Computed values

DFT-PBEsol run on hafnium tungsten sulfide (Hf9W4S) (P63/mmc, no. 194), biaxially strained by -2% in the (0001) plane finished: atomic volume = 19.0 Å3/atom
SevenNet-l3i5 (machine-learned potential) run on scandium tantalum indium arsenide (ScTaIn2As2) (F222, no. 22) finished: atomic volume = 19.6 Å3/atom
SevenNet-l3i5 (machine-learned potential) run on zirconium tantalum niobium nitride (Zr2Ta3NbN6) (P-6m2, no. 187) finished: atomic volume = 11.2 Å3/atom
DFT-PBE run on cubic SrTiO3, +1.6% uniaxial strain parallel to [110] finished: atomic volume = 12.4 Å3/atom; vs lab value: unstrained SrTiO3 (Pm-3m): volume = 11.85 Å³/atom (diffraction)
PBE+D3 run on cubic GaP finished: atomic volume = 20.5 Å3/atom; vs lab value: volume = 20.24 Å³/atom (diffraction)
SevenNet-0 (machine-learned potential) run on Bi1 Ge1 Sb1 Se4 (I-4m2, no. 119) finished: atomic volume = 27.7 Å3/atom
DFT-PBE run on MgIn (P4/mmm), -1% biaxial strain in the (110) plane finished: atomic volume = 23.3 Å3/atom; vs lab value: unstrained MgIn (P4/mmm): volume = 23.03 Å³/atom (diffraction)
DFT-PBE run on cesium yttrium gold chloride (Cs2YAuCl6) (Fm-3m, no. 225) finished: atomic volume = 31.8 Å3/atom